post-perovskite MgGeO3 (space group Cmcm), -0.5% biaxial strain in the (100) plane / DFT-HSE06 / calculated band gap: 4.8 eV; vs experiment: unstrained MgGeO3 (Pbca): optical gap 5.68 eV (polycrystal, 295 K, diffuse reflectance)